Simulation summary

DFT-HSE06 predicts that moganite (silicon(IV) oxide) ((100) in-plane biaxial strain of +3%) (remark: doubtful) has a volume of 14 Å³/atom. When unstrained SiO2 (C2/c) is measured, the volume is 12.67 Å³/atom (298 K, diffraction).
AM05 predicts that Ti2Co3Cu [R-3m] has a total magnetic moment per atom of 0.2 Bohr magnetons per atom.
DFT-HSE06 gives Zr2MoAu [P4/mmm] a formation energy of -0.3 eV atom⁻¹.
DFT-r2SCAN predicts that LaNiCuZn [R3m] (in the YNiCuZn lattice) has an intrinsic resistivity at 300 K of 27 uOhm cm.